InTlSc2Se4 (P2/m)
functional: HSE
calculated electronic band gap: 0.74 eV

VSeTe (P-3m1), on the lattice of MoSeTe
functional: r2SCAN+D3(BJ)
electronic density of states near the Fermi level (within about 0.4 eV): 0.344 states/eV per atom
spin polarization ratio near the Fermi energy: 2.39 %
largest local magnetic moment (spin contribution): 1.201 Bohr magnetons

Au2Ni3B2 (C2/m)
functional: r²SCAN
average distance from the Au site to its 2 nearest neighbors: 2.404 angstrom

Ta2Pd4Au3 (C2/m)
functional: LDA
remark: doubtful: it includes the strain energy of another functional's geometry
E_f: -0.36 eV per atom

Fe3Sn (P63/mmc)
functional: HSE
electronic density of states near the Fermi level (within about 0.2 eV): 0.285 states/eV per atom
spin polarization ratio near the Fermi energy: -17.24 %
largest local magnetic moment (spin contribution): 2.957 Bohr magnetons
measured: ordered moment = 2.2 μB (for Fe, saturation magnetisation)

Bi3Sn4In4Sb (P-43m), at 2 GPa
functional: r²SCAN
remark: doubtful
electronic density of states near the Fermi level (within about 0.4 eV): 0.318 states/eV per atom

Ti3Sr4O10 (I4/mmm)
functional: GGA-PBEsol
atomic volume: 12.5 Å³ per atom

BiMnLiO (Pmma)
functional: BEEF-vdW
largest local magnetic moment (spin contribution): 3.213 Bohr magnetons

In5GaAs6 (P3m1)
functional: HSE06+D3(BJ)
calculated minimum direct band gap: 0.339 eV

MnPd8 (I4/mmm), -1.5% biaxial strain in the (110) plane, other dimensions held
functional: HSE
net magnetic moment μ: 0.81 μ_B/atom

AlWO4 (Cmmm)
functional: HSE
atomic volume: 9.8 Å³ per atom
measured: AlWO4 (C2/m): volume = 9.78 Å³/atom (diffraction)

TiGe2O6 (P-31m), on the lattice of ZrGe2O6
functional: TPSS
effective mass of electrons: 1.42 m0

IrV3N (Pm-3m)
functional: GGA-PBEsol
E_f: -0.83 eV per atom

Hg2Mg2SSe3 (P3m1)
functional: r²SCAN
effective mass of electrons: 0.09 m0

Cs2NaSbO4 (I-4), at 0.5 GPa
functional: revM11
calculated minimum direct band gap: 9.780 eV

1T-zirconium disulfide (P-3m1)
functional: rev-vdW-DF2
arithmetic mean of the Voigt and Reuss shear moduli: 26.07 GPa
Hill-averaged Young's modulus: 63.41 GPa
elastic stiffness constant C11: 135.0 GPa
elastic stiffness constant C12: 26.38 GPa
elastic stiffness constant C13: 8.47 GPa